Simulation summary

compound; symmetry; system; theory; V/N [Å³ per atom]; measured
fluorite CaF₂; -; -; PBEsol; 13.3; volume 13.59 Å³/atom (diffraction)
WGeSi; I4mm; -; PBEsol; 14.1; -
gamma-MoC; P6̄m2, no. 187; -; r2SCAN; 10.3; -
ordered Zn₀.₇₅Cd₀.₂₅Te; P4̄3m, no. 215; -; Stillinger-Weber (force field); 29.7; -
B1 CaS; -; under an applied pressure of 3 GPa; PBEsol; 21.4; CaS (Fm-3m) at ambient pressure: volume 23.03 Å³/atom (diffraction)
NiAgCu2; I4/mmm; -; MACE-MPA-0 (machine-learned potential); 13.2; -
LiF; Fm-3m; -; PBE; 8.5; volume 8.17 Å³/atom (diffraction)
rock-salt CdO; -; -; TPSS; 13.3; volume 12.95 Å³/atom (diffraction)
zinc-blende ZnSe; F-43m; -; PBEsol; 22.3; volume 22.55 Å³/atom (diffraction)
CuMo; P4/mmm, no. 123; -; vdW-DF-cx; 13.5; -
Hf2Au; I4/mmm; -; PET-MAD-S 1.6 (machine-learned potential); 20.3; volume 20.19 Å³/atom (diffraction)
zinc-blende BP; -; uniaxial [111] strain of -1.2%; PET-OMat-S (machine-learned potential); 11.6; unstrained BP (F-43m): volume 11.77 Å³/atom (diffraction)
AlTa; P4/mmm, no. 123; -; PET-OMat-S (machine-learned potential); 16.8; -
Ga₂Sr; P6/mmm, no. 191; -; PBEsol; 25.0; -
L10 AuCu; P4/mmm; -; MACE-MPA-0 (machine-learned potential); 15.1; volume 14.39 Å³/atom (diffraction)
ZnSr₂P₂; I4/mmm, no. 139; -; rev-vdW-DF2; 29.6; -
Mg₂Ge; I4/mcm, no. 140; -; PBEsol; 20.5; -
NaNCO; R3m, no. 160; under an applied pressure of 5 GPa; PW91; 12.7; NaNCO (R3m) at ambient pressure: volume 13.93 Å³/atom (diffraction)
NaCl-type LaP; -; -; MACE-MPA-0 (machine-learned potential); 27.8; volume 27.18 Å³/atom (diffraction)
ordered CuI₀.₅Cl₀.₅; P4̄m2, no. 115; -; PBE; 24.1; -
ε-Ti2N; P42/mnm; +3.6% biaxial strain in the (001) plane; GFN1-xTB (tight binding); 12.8; unstrained Ti2N (P42/mnm): volume 12.37 Å³/atom (diffraction)
rock-salt TaC; Fm3̄m, no. 225; -; PBE; 11.2; volume 11.04 Å³/atom (diffraction)
Zr₂CN; P4/mmm, no. 123; -; PBEsol; 12.3; -
Be2C; Fm-3m; -0.8% uniaxial strain along [111]; optB86b-vdW; 6.8; unstrained Be2C (Fm-3m): volume 6.77 Å³/atom (diffraction)